Calculations on vanadium on the tungsten site in orthorhombic W₂C (1 in 16) with PBEsol yield a substitution energy E_sub of -0.99 eV.

Calculations on hexagonal FrScSe₂ (space group P6₃/mmc) with PET-MAD-S 1.6 (machine-learned potential) yield an incompressibility of 40 GPa.

Calculations on a neutral indium monovacancy (V_{In}) in rhombohedral ZrCu₉In₂ (space group R3̄m) (36-atom cell) with r²SCAN yield an average outward relaxation of the first-neighbor shell around the defect of -0.023 Å and a max. displacement of host atoms of 0.221 Å.

With r²SCAN+SOC, we obtain for an orthorhombic Nb₅Ru₆Pt(001) slab (space group Immm) (12.7 Å film) a density of states within about 0.2 eV of the Fermi energy of 0.691 states/eV per atom.

With r²SCAN, we obtain for silver on the gold site (Ag_{Au}) in tetragonal MnPd₉Au₂ (space group P4/mmm) (1 in 4) a density of states within about 0.4 eV of the Fermi energy of 0.902 states/eV per atom, a DOS spin polarization near EF of -9.57 % and a maximum atom-resolved spin moment of 4.266 μB.

With HISS, we obtain for an orthorhombic K₂CuVSe₄(100) slab (space group Fddd) (6.9 Å film) (remark: doubtful: the run may have ended in a false, metastable or unconverged electronic or spin state) a net magnetization of 0.10 μ_B/atom.

Calculations on the (010) surface of SrBiO2Cl (space group P21/m) (8.4 Å film) with r²SCAN yield a calculated band-gap energy of 3.69 eV. When bulk SrBiO2Cl (Cmcm) is measured, the band gap is 3.5 eV (powder).

Calculations on the (0001) surface of RuIr3 (space group P63/mmc) (10.9 Å film) with SG4 yield a density of states within about 0.2 eV of the Fermi energy of 1.198 states/eV per atom.

With HISS, we obtain for a tetragonal EuZn₂Sn₂(100) slab (space group P4/nmm) (6.8 Å film) (remark: doubtful) a density of states within about 0.2 eV of the Fermi energy of 0.306 states/eV per atom.

With MVS, we obtain for indium on the gallium site (In_{Ga}) in orthorhombic YRhGa (space group Pnma) (1 in 8) a density of states within about 0.4 eV of the Fermi energy of 0.550 states/eV per atom.

With r²SCAN, we obtain for zirconium on the magnesium site (Zr_{Mg}) in tetragonal MgC₂ (space group P4₂/mnm) (1 in 16) a calculated largest Eg near the Fermi energy of 2.125 eV and a calculated energy of the lowest unoccupied state relative to the highest occupied state of 0.248 eV.

Calculations on a tetragonal LaAgOSe(100) slab (space group P4/nmm) (8.2 Å film) with LDA yield a calculated minimum direct band gap of 0.899 eV.

With HSE06, we obtain for monoclinic RhMnNi₂Se₈ (space group C2/m) (remark: not the ground state; doubtful: it includes the strain energy of another functional's geometry) an alloy formation enthalpy from the P3̄m1 parent compounds RhNi₃Se₈ and RhMn₃Se₈ of 14.67 meV atom⁻¹.

Calculations on orthorhombic Mg₂MnGaN₄ (space group Pmn2₁) with MS1 yield a net magnetization of 0.25 μ_B/atom.

Calculations on monoclinic ScSb₅Se₃Te₆ (space group Cm) with rVV10 yield a formation enthalpy of -0.38 eV atom⁻¹.

With PBEsol, we obtain for orthorhombic Mg₂CoRhSi (space group Pmc2₁) a calculated band-gap energy of 0.00 eV.

With r²SCAN+rVV10, we obtain for a hexagonal Y₂RhGa₃(101̄0) slab (space group P6₃/mmc) (9.4 Å film) an E_vac − EF of 3.14 eV.

With WC, we obtain for the (100) surface of PdAgO2 (space group C2/m) (11.5 Å film) a CBM depth below vacuum of 3.90 eV.

With MACE-MPA-0 (machine-learned potential), we obtain for tetragonal MgLaInSiO₆ (space group I4̄) a mean atomic volume of 10.9 Å³/atom.

Calculations on a half-Heusler TiNiGe(110) slab (space group F4̄3m) (9.9 Å film) with PBEsol yield an ionization energy of 4.24 eV.

With r²SCAN, we obtain for Ge substituting for Ga in SrIn6Ga2 (space group P4/mmm) (1 in 8) a density of states within about 0.4 eV of the Fermi energy of 0.385 states/eV per atom.

Calculations on a neutral ruthenium-on-nickel antisite (Ru_{Ni}) in tetragonal Ru₃NiAl₄ (space group I4/mmm) (32-atom cell, from the pure elements) with PET-OMat-S (machine-learned potential) yield a defect formation enthalpy ΔHf of 0.39 eV.

With r²SCAN+D3(BJ), we obtain for the (10-10) surface of Mg3Y3CuGe2 (space group P-62m) (18.6 Å film) a density of states within about 0.2 eV of the Fermi energy of 0.367 states/eV per atom.

With DSH, we obtain for carbon on the oxygen site (C_{O}) in akimotoite (MgSiO₃) (space group R3̄) (1 in 42) a calculated largest Eg near the Fermi energy of 5.208 eV, a calculated energy of the lowest unoccupied state relative to the highest occupied state of 5.208 eV, a total spin moment ms of the cell of 2 μB and a maximum atom-resolved spin moment of 0.807 μB. When undoped MgSiO3 (enstatite, Pbca) is measured, the band gap is 8.8 eV (300 K, normal-incidence specular reflectance).

Calculations on the (100) surface of Y5AsSb4 (space group I4/mmm) (4.3 Å film) with HSE06 yield a calculated band-gap energy of 1.12 eV.

With rMS-RPBEl, we obtain for a tetragonal Au₃Ag₂(110) slab (space group I4/mmm) (8.1 Å film) (remark: doubtful) a density of states within about 0.2 eV of the Fermi energy of 0.273 states/eV per atom.

Calculations on a neutral Pt vacancy in PtPd2Cu9 (space group P4/mmm) (48-atom cell) with r²SCAN yield an average outward relaxation of the first-neighbor shell around the defect of -0.055 Å and a max. displacement of host atoms of 0.061 Å.

With r²SCAN+D3(BJ), we obtain for a trigonal Ca₂SF₂(101̄1) slab (space group P3̄m1) (9.0 Å film) a calculated minimum direct band gap of 1.410 eV.

Calculations on a neutral tellurium monovacancy (V_{Te}) (site 4 of 8) in triclinic Hg₅Zn₃Te₈ (space group P1) (32-atom cell, from the pure elements) with GAM (remark: doubtful: it includes the strain energy of another functional's geometry) yield a defect formation enthalpy ΔHf of 0.34 eV.

With HSE06, we obtain for a monoclinic BeP₂(001) slab (space group C2/c) (11.2 Å film) a calculated band-gap energy of 1.32 eV.

Calculations on scheelite-type CaWO₄ with HSE12 yield a calculated largest Eg near the Fermi energy of 6.053 eV and a calculated energy of the lowest unoccupied state relative to the highest occupied state of 6.053 eV.

With HISS, we obtain for orthorhombic NbW₂Mo₃ (space group Cmmm) a density of states within about 0.2 eV of the Fermi energy of 0.336 states/eV per atom.